First-principles data

Task: estimate the MACE-MPA-0 (machine-learned potential) result for TaNbN2 (P4/mmm).
Answer: V/N 11.0 A^3/atom

Task: estimate the r2SCAN+SOC result for tetragonal LaC2.
Answer: V/N 17.1 A^3/atom
Experiment gives it a volume of 16.95 Å³/atom (diffraction).

Task: estimate the r²SCAN result for CuAl (P63/mmc, hexagonal).
Answer: V/N 13.2 A^3/atom
Experimentally, CuAl (C2/m) has a volume of 14.03 Å³/atom (diffraction).

Q: What does GGA-PBE give for zinc-blende MgSe (F-43m)?
A: The V/N is 26.9 A^3/atom.

Q: What does r²SCAN give for B2 AuZn (Pm-3m)?
A: The V/N is 15.6 A^3/atom.
Experimentally, AuZn (Pm-3m) has a volume of 15.48 Å³/atom (diffraction).

Q: What does PET-OMAD-S (machine-learned potential) give for tetragonal CsO2?
A: The V/N is 22.1 A^3/atom.
In the lab, it shows a volume of 24.55 Å³/atom (diffraction).

Q: What does r²SCAN give for beta-SiC?
A: The V/N is 10.4 A^3/atom.
Measurements on it find a volume of 10.35 Å³/atom (diffraction).

Q: What does r²SCAN give for delta-HfN?
A: The V/N is 11.6 A^3/atom.
As measured, it has a volume of 11.53 Å³/atom (diffraction).

Q: What does Vashishta (force field) give for α-cristobalite SiO2 (P41212, tetragonal)?
A: The V/N is 13.5 A^3/atom.
Experimentally, SiO2 (P41212) has a volume of 14.11 Å³/atom (10 K, diffraction).

Q: What does GGA-PBEsol give for Pb3SiO8 (Immm, orthorhombic)?
A: The V/N is 12.4 A^3/atom.

Q: What does EAM (force field) give for Al2CuNi (R3m, rhombohedral) (remark: doubtful: it relaxed to a cell whose proportions differ from the given one's by over 8%)?
A: The V/N is 14.1 A^3/atom.

Q: What does GGA-PBE give for L12 Pt3In (Pm-3m)?
A: The V/N is 16.6 A^3/atom.
In the lab, it shows a volume of 15.86 Å³/atom (diffraction).

Task: estimate the GFN1-xTB (tight binding) result for fcc Ag.
Answer: V/N 18.9 A^3/atom
Experiment gives it a volume of 17.06 Å³/atom (diffraction).

Task: estimate the GGA-PBE result for B2 LaMg.
Answer: V/N 31.1 A^3/atom
In the lab, LaMg (Pm-3m) shows a volume of 31.17 Å³/atom (diffraction).

Q: What does PET-OMAD-S (machine-learned potential) give for Cu4ICl3 (P-43m, cubic)?
A: The V/N is 20.3 A^3/atom.

Q: What does r2SCAN+SOC give for A15 Nb3Ga (Pm-3n)?
A: The V/N is 17.2 A^3/atom.
In the lab, it shows a volume of 17.21 Å³/atom (diffraction).

Q: What does GGA-PBEsol give for AlV2C MAX phase (P63/mmc, hexagonal)?
A: The V/N is 11.7 A^3/atom.

Q: What does PET-MAD-S 1.6 (machine-learned potential) give for cubic BAs (+2.4% uniaxial deformation along [111])?
A: The V/N is 14.0 A^3/atom.
Experimentally, unstrained BAs (F-43m) has a volume of 13.63 Å³/atom (diffraction).

Q: What does GGA-PBEsol give for AlScN2 (P-4m2, tetragonal)?
A: The V/N is 12.3 A^3/atom.

Task: estimate the SevenNet-0 (machine-learned potential) result for YRu2Si2 (I4/mmm).
Answer: V/N 16.8 A^3/atom

Q: What does r²SCAN give for NbTiB (P3m1, trigonal)?
A: The V/N is 14.5 A^3/atom.

Task: estimate the GGA-PBEsol result for Al2RhIr (P4/mmm, tetragonal) ((2+2) SL).
Answer: V/N 13.2 A^3/atom

Task: estimate the r²SCAN result for Al2CaGe2 (P-3m1, trigonal).
Answer: V/N 21.5 A^3/atom
When it is measured, the volume is 21.68 Å³/atom (293 K, diffraction).

Task: estimate the r²SCAN result for K2S (Fm-3m, cubic).
Answer: V/N 33.9 A^3/atom
Measurements on it find a volume of 33.65 Å³/atom (diffraction).

Q: What does GGA-PBE give for SnPb2S2Se (I4/mmm)?
A: The V/N is 27.5 A^3/atom.

Q: What does r²SCAN give for vacancy-ordered double perovskite Cs2TeI6 (P = 0.5 GPa)?
A: The V/N is 44.9 A^3/atom.

Task: estimate the r²SCAN result for TaV (Pm-3m).
Answer: V/N 15.7 A^3/atom

Task: estimate the GGA-PBE result for WNb (Pm-3m, cubic).
Answer: V/N 16.9 A^3/atom

Q: What does LDA give for B2 TiRu (Pm-3m)?
A: The V/N is 13.8 A^3/atom.
Experiment gives TiRu (Pm-3m) a volume of 14.47 Å³/atom (diffraction).

Task: estimate the GGA-PBE result for zinc-blende SiGe.
Answer: V/N 22.1 A^3/atom

Q: What does GGA-PBEsol give for cuprite Cu2O (+1% uniaxial deformation along [001])?
A: The V/N is 12.6 A^3/atom.
When unstrained Cu2O (Pn-3m) is measured, the volume is 12.97 Å³/atom (diffraction).

Task: estimate the PET-MAD-S 1.6 (machine-learned potential) result for TiRuAgGa (I-4m2).
Answer: V/N 15.1 A^3/atom